DFT results

Al4As4InSb [No. 160] by MACE-MPA-0 (machine-learned potential) -> cell volume per atom 25.7 Å3/atom
C12H24N2S2 [No. 2] by r2SCAN+D3(BJ)-ATM+SOC -> cell volume per atom 8.9 Å3/atom
InLi4Sc3Te8 [No. 12] by PET-OMat-S (machine-learned potential) -> cell volume per atom 26.3 Å3/atom
NiAg8In5 [Amm2], -0.5% biaxial strain in the (001) plane by r2SCAN -> cell volume per atom 18.5 Å3/atom
Nb3Te5 [No. 1] by PET-MAD-S 1.6+D3(BJ) (machine-learned potential) -> cell volume per atom 25.3 Å3/atom
F2NiS2 [No. 12] by rev-vdW-DF2 -> cell volume per atom 15.4 Å3/atom
Hf2S5Se3Ta2 [No. 156], at p = 3 GPa by rev-vdW-DF2 -> cell volume per atom 20.1 Å3/atom
Magnéli phase O17Ti9 by r2SCAN -> cell volume per atom 10.5 Å3/atom [expt.: volume = 10.53 Å³/atom (diffraction)]
CdHf [No. 129] by r2SCAN -> cell volume per atom 21.3 Å3/atom
BaLa2O6Sn [No. 148] by SG4 -> cell volume per atom 16.7 Å3/atom
infinite-layer CuO2Sr [No. 123], ε_biax = -1.2% in the (100) plane by LDA -> cell volume per atom 12.4 Å3/atom
ScPbSe3 [Cmc21] by rev-vdW-DF2 -> cell volume per atom 26.8 Å3/atom
Cu4W [No. 87] by PBEsol -> cell volume per atom 12.3 Å3/atom
MoNb6Pd [No. 65] by PBEsol -> cell volume per atom 16.8 Å3/atom
Cd6S2Se3Te [No. 8], ε_biax = +0.8% in the (001) plane by Stillinger-Weber (force field) -> cell volume per atom 28.0 Å3/atom
Cd2AlIn3O8 [R-3m] by r2SCAN+rVV10 -> cell volume per atom 12.9 Å3/atom
Lu5Se4S [I4/mmm] by SevenNet-l3i5 (machine-learned potential) -> cell volume per atom 21.8 Å3/atom
CoHf6Se2 [No. 189], under uniaxial strain of +0.8% in the [1-100] direction by r2SCAN -> cell volume per atom 18.7 Å3/atom
trigonal barium silicide [No. 164], under uniaxial strain of +1.6% in the [11-20] direction by SevenNet-l3i5 (machine-learned potential) -> cell volume per atom 26.0 Å3/atom [expt.: unstrained BaSi2 (P-3m1): volume = 25.20 Å³/atom (diffraction)]
B2 CoGa [No. 221], under uniaxial strain of +3.6% in the [001] direction by PBEsol -> cell volume per atom 11.5 Å3/atom [expt.: unstrained CoGa (Pm-3m): volume = 11.92 Å³/atom (diffraction)]
CoGe2 (cobalt digermanide) [No. 12] by SG4 -> cell volume per atom 14.0 Å3/atom
Cu3NaS2 [No. 166] by PET-OMAD-S (machine-learned potential) -> cell volume per atom 16.1 Å3/atom
Pu2O2S (plutonium(III) oxysulfide) [No. 164] by MACE-MPA-0 (machine-learned potential) -> cell volume per atom 17.3 Å3/atom [expt.: volume = 18.13 Å³/atom (diffraction)]
Cu4RhTi [No. 216] by PBEsol -> cell volume per atom 12.4 Å3/atom
AuCl6CuK2 [No. 139] by PBEsol -> cell volume per atom 25.0 Å3/atom
O8SnTi2Zr [No. 89] by r2SCAN -> cell volume per atom 10.5 Å3/atom
CaPS3 [No. 148] by PET-OMat-S+D3(BJ) (machine-learned potential) -> cell volume per atom 22.7 Å3/atom
ordered W0.6Mo0.4N [No. 8], ε_biax = -0.5% in the (001) plane by r2SCAN -> cell volume per atom 10.2 Å3/atom
C3MoTaTi [No. 156] by HSE06 -> cell volume per atom 10.3 Å3/atom
scheelite-type rubidium perrhenate by r2SCAN -> cell volume per atom 18.8 Å3/atom
HfIrNi [No. 63] by OFR2 -> cell volume per atom 15.4 Å3/atom
Pb7Se3Te4 [No. 166], under uniaxial strain of -1.6% in the [0001] direction by GFN1-xTB (tight binding) -> cell volume per atom 28.2 Å3/atom